Simulation summary

compound	space group	lab value	method	remark	result
CsAg2Sb2	I4/mmm, No. 139	-	r2SCAN+rVV10	-	formation enthalpy -0.10 eV per atom
SrLaAgH6	I4mm	-	r2SCANh	-	mean atomic volume 12.0 A^3/atom
Mn4AsBr5	I-4, No. 82	-	r2SCAN+U+rVV10	-	largest local moment 4.42 μ_B; magnetic polarization J 0.00 T; magnetic energy difference ΔE = E_other − EFM (lowest-energy other order) -27 meV per magnetic atom
In2Se2S	I41md, No. 109	-	HSEsol	-	formation enthalpy -0.61 eV per atom
NaBaMnRuO6	F-43m, No. 216	-	DFT-r2SCAN	-	largest local moment 2.36 μ_B; magnetic polarization J 0.01 T; modulus of the electron spin polarization P(EF) 53 %
LuAuSi	P-6m2	-	DFT-PBE	-	formation enthalpy -0.76 eV per atom
LiFeSiO4	Pc, No. 7	-	DFT-PBE	-	largest local moment 3.58 μ_B; magnetic polarization J 0.00 T; magnetic energy difference ΔE = E_other − EFM (lowest-energy other order) -23 meV per magnetic atom
Ba5Co2O10	I422, No. 97	-	r2SCAN+U	the magnetic order is undecided	net magnetization 0.59 μB per atom
PbAc2MgO6	P21/c	-	DFT-r2SCAN	-	formation enthalpy -2.77 eV per atom
ZrTiCu	I4mm	-	DFT-r2SCAN	-	net magnetization 0.00 μB per atom
Re2SiC2	I4/mmm, No. 139	-	DFT-r2SCAN	-	mean atomic volume 10.7 A^3/atom
MgTaO2N	Cc, No. 9	-	DFT-HSE06	-	net magnetization 0.00 μB per atom
Cs3Li2Au3S4	P2/m, No. 10	-	r2SCAN+rVV10	-	crystal density 5.53 g cm⁻³; E_coh per atom 3.42 eV per atom
Cu2MgSnS4	I-42m	-	r2SCAN+rVV10	-	net magnetization 0.00 μB per atom
LiYTe2	I41/amd	-	DFT-r2SCAN	-	crystal density 5.00 g cm⁻³; formation energy with respect to competing phases 26 meV atom⁻¹; E_coh per atom 4.07 eV per atom
RbClO4	I41/amd	RbClO4 (Pnma): formation enthalpy = -437.2 kJ/mol (298.15 K, evaluated thermochemical table)	PBE0	-	formation enthalpy -0.63 eV per atom